DFT results

PBEsol+D3(BJ) predicts that CdInGaTe4 (P222) has an atomic volume of 31.4 Å³/atom. MACE-MPA-0+D3(BJ) (machine-learned potential) predicts that thortveitite-type In2Ge2O7 (C2/m) has an atomic volume of 13.2 Å³/atom. In experiments on In2Ge2O7 (C2/m), the volume is 12.73 Å³/atom (300 K, diffraction). PW91 predicts that KLiTaNbO6 (R3) has an atomic volume of 12.8 Å³/atom. MACE-MPA-0 (machine-learned potential) gives Hf2ZrNbO8 (P-4m2) (+0.75% uniaxial strain along [110]) an atomic volume of 11.3 Å³/atom.